Computed values

mBJ predicts that Sn2MgGeO4 [I4mm] (remark: doubtful) has a hole mass (harmonic mean over directions) of 2.961 m_e. LDA gives In2MgGeN4 [I-4] (remark: doubtful: it includes the strain energy of another functional's geometry) a formation energy of -0.5 eV/atom. SCAN+rVV10 gives ZrCr2 intermetallic [Fd-3m] (at the lattice parameters of TaCr2) a density of states within about 0.2 eV of the Fermi level of 0.621 states/eV per atom and a largest spin moment on one atom of 0.000 μB. Experiment gives HfO2 (P21/c) a volume of 11.53 Å³/atom (diffraction). MACE-MPA-0+D3(BJ) (machine-learned potential) gives hafnium oxide (HfO2) [Pmn2_1] a volume of 11 Å³/atom. Experimentally, unstrained Mn3Ge (hexagonal, breathing kagome, P63/mmc) has an ordered moment of 2.2 μB (for Mn, 10 K, polarized neutron diffraction). r2SCAN gives hexagonal Mn3Ge (biaxial ε_∥ = -2.4%, (11-20) plane) a density of states within about 0.2 eV of the Fermi level of 0.602 states/eV per atom, a spin polarisation near the Fermi level of -9.32 %, a largest spin moment on one atom of 3.421 μB, an energy relative to the unstrained cell of 7.379 meV/atom and a mean in-plane stress, positive in tension of -3.805 GPa. OFR2 predicts that AlSnCu intermetallic [Ima2] has a volume of 17 Å³/atom. PBEsol predicts that tin lead silicide (Sn3Pb2Si3) [P3m1] has an elastic constant C44 of 21.19 GPa, a Poisson's ratio (Hill average) of 0.278, a longitudinal speed of sound in a polycrystal of 3.715 km/s, a transverse speed of sound in a polycrystal of 2.062 km/s and an elastic Debye temperature of 219.8 K. PET-OMat-S (machine-learned potential) gives GaSnO3 [P-31m] a lowest optical phonon at the zone centre (negative if imaginary) of 107.1 cm⁻¹, a mean lattice thermal conductivity at 300 K of 20.91 W/(m K), a lattice thermal conductivity across the c axis at 300 K of 26.32 W/(m K), a lattice thermal conductivity along the c axis at 300 K of 10.10 W/(m K) and a mean lattice thermal conductivity at 300 K with a single isotope of each element of 21.42 W/(m K). PBEsol predicts that Pd8TeS [P-4] has a volume of 16 Å³/atom. BEEF-vdW gives SrZnCu2As2 [P-3m1] a density of states within about 0.2 eV of the Fermi level of 0.157 states/eV per atom. r2SCAN predicts that SrInB2O6 [R-3] has a lowest optical phonon at the zone centre (negative if imaginary) of 112.6 cm⁻¹. r2SCAN+D3(BJ)-ATM gives BiBaPO6 [P312] a volume of 15 Å³/atom. r2SCAN gives 3R-CuYO2 (uniaxial strain ∥ [11-20]: -2%) a static dielectric constant of 10. HSE06+D3(BJ) predicts that ZrTi4S5Se5 [P3m1] (at the lattice parameters of Hf4ZrS5Se5) has a calculated smallest direct gap of 0.379 eV. rVV10 gives hafnium zirconium titanium selenide (Hf2ZrTiSe8) [P3m1] a volume of 25 Å³/atom. PBEsol gives Ca2IrB [R3m] a density of states within about 0.2 eV of the Fermi level of 0.580 states/eV per atom, a shear modulus (Hill average) of 19.16 GPa, a Young's modulus (Hill average) of 51.59 GPa, an elastic constant C11 of 125.3 GPa, an elastic constant C12 of 61.31 GPa and an elastic constant C13 of 18.95 GPa.